MoPt3 in #139 by DFT (PBEsol) => calculated band-gap energy 0.00 eV
Pd5Ag3 in #65 by DFT-LDA => calculated band-gap energy 0.00 eV
orthorhombic ZnGeN2 by PBEsol0 => calculated band-gap energy 3.94 eV; vs experiment: band gap = 3.2 eV
MgPrGa in #189 by HSE06 hybrid DFT => calculated band-gap energy 0.00 eV
MgPt2Al in #123, (110) surface plane, 4.1 Å film by HSE12s+SOC => calculated band-gap energy 0.00 eV
half-Heusler TaCoSn in #216, (110) surface plane, 8.3 Å film by HSE06 hybrid DFT => calculated band-gap energy 0.37 eV
CaCu2Al, film, in (11-20) orientation,, about 10 Å thick, with Si for the outermost Al by HSE06 hybrid DFT => calculated band-gap energy 0.00 eV
SrCaCr2O8 in #119, (100) surface plane, 7.4 Å film by HSE06 hybrid DFT => calculated band-gap energy 4.21 eV
α-cristobalite BeF2 in P41212 by DFT (PBEsol) => calculated band-gap energy 8.18 eV
RbAgH2Br4 in I222, (010) surface, 4.0 Å film by GW (G0W0@PBEsol) => calculated band-gap energy 6.52 eV
LaYInGa, film, in (110) orientation,, about 8 Å thick, with Tl for the outermost In by HSE06 hybrid DFT => calculated band-gap energy 0.00 eV
CeRh2Ge2 in #139, (100) surface plane, 4.1 Å film by HISS => calculated band-gap energy 0.00 eV
RuPdAs in #216, (110) surface plane, 6.1 Å film by HSE06 hybrid DFT => calculated band-gap energy 0.00 eV
Ni2Cu13 in P-1, (100) surface, 8.1 Å film by HSE06 hybrid DFT => calculated band-gap energy 0.00 eV
Rb4SSe in #123, (101) surface plane, 9.0 Å film by r2SCAN+D3(BJ) => calculated band-gap energy 2.21 eV
tetragonal LaVO4 in I41/amd by r2SCANh => calculated band-gap energy 4.37 eV; vs experiment: LaVO4 (monoclinic monazite, P21/c): band gap = 3.5 eV (powder)
hcp Sn in #194, (11-20) surface plane, 6.7 Å film by DFT (PBEsol) => calculated band-gap energy 0.00 eV; vs experiment: bulk Sn (α (gray tin)): band gap = 0.0 eV
Os4SiGe3 in #146 by HSE06 hybrid DFT => calculated band-gap energy 0.99 eV
Mg2YGa4 in #15, (001) surface plane, 8.7 Å film by HISS => calculated band-gap energy 0.00 eV
NiSbO2 in #20, (110) surface plane, 8.8 Å film by HSE06 hybrid DFT (remark: doubtful) => calculated band-gap energy 0.60 eV
Ag8Sb in #139, (100) surface plane, 4.3 Å film by HSE06 hybrid DFT => calculated band-gap energy 0.00 eV
LiSrZnF6 in #149, (11-20) surface plane, 5.1 Å film by r2SCAN meta-GGA => calculated band-gap energy 0.00 eV
alpha-As2Te3 by HSE06+D3 => calculated band-gap energy 0.74 eV; vs experiment: band gap = 1.0 eV (298 K)
rhombohedral Ni3Se2 in R32, (0001) surface, 19.0 Å film by DFT (PBEsol) => calculated band-gap energy 0.00 eV